First-principles data

Compound; Space group; Case; Functional; Result; measured
cubic perovskite PbSnO3; Pm-3m, cubic; -; GW (G₀W₀@PBE); calculated E_g 2.7 eV; PbSnO3 (Fd-3m): band gap 2.8 eV (powder, UV-vis diffuse reflectance)
T′-Pr2CuO4; I4/mmm, tetragonal; at 10 GPa; PBE; total magnetic moment per atom 0.5 μB per atom; -
Ge2 Mg1 O6 Zn1; R3, rhombohedral; -; PBEsol; cell volume per atom 10 Å³ per atom; -
half-Heusler ScNiSb; F-43m, cubic; -; LDA; cell volume per atom 18 Å³ per atom; -